crystal  symmetry  expt.  theory  average volume per atom [Å3/atom]
Mn3Co3AsSbP  P-6, no. 174  -  PBE  13.2
V6FeNi  Pm-3  -  PBEsol  12.1
KAg3Se2  C2/m, no. 12  volume 23.98 Å³/atom (diffraction)  SevenNet-l3i5 (machine-learned potential)  25.0
Na2ZnHgAs2  P-4m2, no. 115  -  PBE  22.9
BaSrHfZrO6  I-4  -  MACE-MPA-0 (machine-learned potential)  14.7
ScHfSi  P63/mmc, no. 194  -  PBEsol  18.0
In2AlAs3  I-4m2  -  r2SCAN  26.5
BiAlO3  C2/m, no. 12  -  PET-MAD-S 1.6+D3(BJ) (machine-learned potential)  12.5
hexagonal-diamond Ge  -  Ge (Fd-3m): volume 22.64 Å³/atom (298 K, diffraction)  r2SCAN  22.8
Ba4ScSbTa2O12  P4/mmm, no. 123  -  MACE-MPA-0 (machine-learned potential)  15.0
CuAl2S4  R3m  -  PBE+D3(BJ)  18.4
CdZn3S2Te2  Cmm2  -  PBE  26.1
TaSi4C5  Cm, no. 8  -  PBE  11.3
In2GaAlSb4  Pmm2, no. 25  -  PBE+D3(BJ)  32.3
CsCl-type RbCl  -  RbCl (Fm-3m): volume 35.60 Å³/atom (diffraction)  LDA  27.1
GaAl4P5  I-4m2  -  MACE-MPA-0+D3(BJ) (machine-learned potential)  20.2
YSc3Pt4Bi4  P-43m, no. 215  -  PBEsol  22.9
tetradymite (Bi2Te2S)  R-3m  volume 32.29 Å³/atom (diffraction)  r2SCAN+D3(BJ)  31.8
MgNi2In  I4/mmm, no. 139  -  SevenNet-l3i5 (machine-learned potential)  14.7
tetragonal rutile SnO2  -  volume 11.92 Å³/atom (diffraction)  AM05  12.6
scheelite-type NaO4I  I41/a, no. 88  volume 14.18 Å³/atom (diffraction)  PET-OMat-S (machine-learned potential)  14.9
Co4HfZrSi2Ge2  Amm2  -  LDA  13.3
NaAgGeS3  P21, no. 4  -  PBE  24.5
TaP  I41md  -  PBEsol  15.5